Computed values

1. β-PbO2 (space group P42/mnm): PBE a-axis length 5.084 Å, c lattice constant 3.443 Å, ρ 8.926 g/cc, mean nearest-neighbor separation 2.207 Å, distance from oxygen to the closest atom in its first coordination shell 2.207 Å, longest center-to-vertex distance in the O coordination polyhedron 2.214 Å; vs lab value: a = 4.946, c = 3.379 Å (rutile), density 9.4 g/cm³ (plattnerite (tetragonal))
2. rocksalt GaAs: MACE-MPA-0 (machine-learned potential) G_Hill 35.42 GPa, polycrystalline Young's modulus (Hill) 91.72 GPa, ΔE relative to the ZB phase 287.4 meV/atom; vs lab value: GaAs (F-43m): Young's modulus 117 GPa; GaAs (phase not stated): shear modulus 46.6 GPa (isotropic average)
3. SnGeC14 (space group P-4m2, No. 115): LDA (remark: doubtful) effective mass of electrons 0.46 mₑ
4. PdNiGe2 (space group P21/m, No. 11): PBEsol average volume per atom 15 Å³ per atom
5. CrW2CN2 (space group Imm2, No. 44): PBEsol (remark: not the ground state) net magnetic moment μ 0.4 μB/atom
6. MgZnO2 (space group Cm, No. 8): LDA a-axis length 11.58 Å, b 3.233 Å, c lattice constant 7.571 Å, ρ 4.408 g/cc, mean nearest-neighbor separation 1.948 Å, interaxial angle β in the conventional cell 104.0 degrees
7. InMn2AlSn2 (space group P4mm), spins ferromagnetic: r2SCAN net magnetic moment μ 1.1 μB/atom
8. Al2NP (space group R3m, No. 160): PET-MAD-S 1.6 (machine-learned potential) (remark: without LO-TO splitting) highest phonon wavenumber at q = 0 (without LO–TO splitting) 675 cm⁻¹
9. RuCoNi2 (space group Cc, No. 9), uniaxial strain ∥ [100]: -2.4%: SevenNet-l3i5 (machine-learned potential) average volume per atom 11 Å³ per atom
10. Cs3Rb2Br2I3 (space group I4/mmm, No. 139), uniaxial strain ∥ [001]: +0.8%: PBEsol harmonic mean of the directional hole effective masses 1.087 mₑ, strain-induced change in total energy 0.211 meV/atom, uniaxial stress (tension positive) 0.193 GPa
11. Sc3InN4 (space group P-43m, No. 215), +1% (111) biaxial strain, out-of-plane dimension fixed: PBE (remark: doubtful) harmonic mean of the directional hole effective masses 3.637 mₑ
12. PdCuNiSn (space group F-43m, No. 216), at 2.5 GPa: PBEsol mean density of states in a window of roughly ±0.2 eV centred on EF 0.483 states/eV per atom, average Fermi velocity 7.241 10⁵ m/s
13. rutile TiO2 (space group P42/mnm): LDA calculated energy gap 1.8 eV; vs lab value: band gap 3.0 eV (rutile, bulk)
14. HfO2 (space group Pbca, No. 61): PBEsol Debye temperature from elastic constants 413.5 K; vs lab value: HfO2 (P21/c): Debye temperature 484 K (polycrystal, from elastic constants, from sonic-resonance elastic moduli)
15. GaS, two-dimensional structure: PBEsol VBM depth below vacuum 6.3 eV
16. Zr3NiSi4 (space group Pm, No. 6), cell parameters taken from Ti3NiSi4: PBEsol mean nearest-neighbor separation 2.435 Å, average first-shell bond length around the Zr site 2.686 Å
17. Mg3PbS4 (space group Pm-3m, No. 221): PET-OMat-S (machine-learned potential) G_Hill 40.26 GPa, polycrystalline Young's modulus (Hill) 99.86 GPa, stiffness matrix element C11 134.1 GPa, stiffness matrix element C12 28.98 GPa, stiffness matrix element C44 33.66 GPa
18. CuPt-ordered Ga2PAs (space group R3m): GFN1-xTB (tight binding) average volume per atom 23 Å³ per atom
19. ScNiSb (space group F-43m, No. 216), cell parameters taken from ScPtSb: PBE lowest zone-center optical phonon frequency (negative if imaginary) 146.9 cm⁻¹
20. LiVO2 (space group I41/amd, No. 141): PBE a-axis length 5.810 Å, c lattice constant 8.349 Å, ρ 4.237 g/cc, mean nearest-neighbor separation 2.036 Å; vs lab value: LiVO2 (R-3m): density 4.4 g/cm³
21. Ga3N2Sb (space group P3m1), on the lattice of Ga3N2As: PBEsol mean nearest-neighbor separation 2.103 Å, mean Sb-site bond distance (CN = 4) 2.622 Å
22. MoN (space group P63/mmc), +0.8% uniaxial strain along [0001]: PBEsol calculated energy gap 0.0 eV; vs lab value: unstrained MoN (P63mc): band gap 0 eV (a metal, no gap)
23. 3R-WS2 (space group R3m, No. 160), -1% biaxial strain parallel to (10-10): PBE+D3(BJ) (remark: without LO-TO splitting) highest phonon wavenumber at q = 0 (without LO–TO splitting) 434 cm⁻¹; vs lab value: unstrained WS2 (P63/mmc): highest zone-centre phonon 438.3 cm⁻¹ (powder, 300 K, infrared reflectance)
24. TiOF (space group R-3m, No. 166), +1% biaxial strain parallel to (0001): PET-OMat-S (machine-learned potential) average volume per atom 10 Å³ per atom